PBE0 gives YAM (YAM) a computed band gap of 6.77 eV.
DFT (r2SCAN) predicts that cadmium tin phosphide chalcopyrite has a net magnetic moment μ of 0.00 μB/atom.
DFT (r2SCAN) gives Nb16V15SbO80 (space group Cm) a ΔE$_f$ of -2.67 eV atom⁻¹.
DFT-PBEsol predicts that the (010) surface plane of Sc$_5$Si$_4$ (space group Pnma) has a surface energy σ of 1.47 J m-2.
hybrid DFT (HSE06) predicts that V$_{12}$SnCa$_3$O$_{32}$ (space group P1) has a ΔE$_f$ of -2.54 eV atom⁻¹.
DFT (r2SCAN) gives the (110) surface plane of Ag$_3$MgLi (space group P4/mmm) (slab: large) an energy of oxygen adsorption with the regularized-restored SCAN (r²SCAN) functional of -0.559 eV, an OOH adsorption energy (r2SCAN) of 2.10 eV and a r²SCAN adsorption energy difference ΔE_O − ΔE_OOH of -2.66 eV.
the study of doping limits (r2SCAN, against HSE06's band edges) gives BiLa$_3$S$_6$ (space group P2$_1$/m) a p-type Fermi level limit above E$_v$ of 0.68 eV and an n-type Fermi-level pinning position below the conduction band edge of 0.106 eV.
hybrid DFT (HSE06) predicts that BeHg$_3$Te$_4$ (space group I$\bar{4}$2m) has a computed band gap of 0.87 eV.
r2SCAN+rVV10 predicts that CdAs$_2$ (cadmium diarsenide) (space group P2$_1$/c) has a volume of 27.0 A^3/atom.
hybrid DFT (HSE06) gives MgB9N (space group R-3m) a net magnetic moment μ of 0.00 μB/atom.
DFT (r2SCAN) gives the (112) surface of AgCd2GaO4 (space group I-42m) a surface energy σ of 0.95 J m-2.
DFT (r2SCAN) predicts that BaSiN2 (space group Cmce) has a computed band gap of 3.41 eV. When it is measured, the optical gap is 4.1 eV (roughly, at an unstated temperature).
DFT (r2SCAN) predicts that Bi$_2$RhSr (space group Immm) has a crystallographic density D$_x$ of 9.17 g cm⁻³, a formation energy ΔE$_{cp}$ relative to the most competing phases of 37 meV per atom, an atomisation energy per atom of 3.52 eV atom⁻¹ and a D(E$_F$) of 0.50 per eV per atom.
DFT (r2SCAN) gives Ta2Ge (space group Pnma) a crystallographic density D$_x$ of 14.28 g cm⁻³, a formation energy ΔE$_{cp}$ relative to the most competing phases of 6 meV per atom, an atomisation energy per atom of 6.93 eV atom⁻¹ and a D(E$_F$) of 0.33 per eV per atom.
DFT (r2SCAN) gives Ti$_3$Sr$_2$O$_8$ (space group C2/m) a static ε$_r$ of 80.2.
r2SCAN+rVV10 predicts that the (110) surface plane of TaBaO$_3$ (space group Pm$\bar{3}$m) has a surface energy σ of 1.66 J m-2.